Compound, Symmetry, Theory, Volume per atom [Å³ per atom], expt.
Ba2CoSi2O7, P-42_1m, r²SCAN, 15.3, "volume 14.85 Å³/atom (293 K, diffraction)"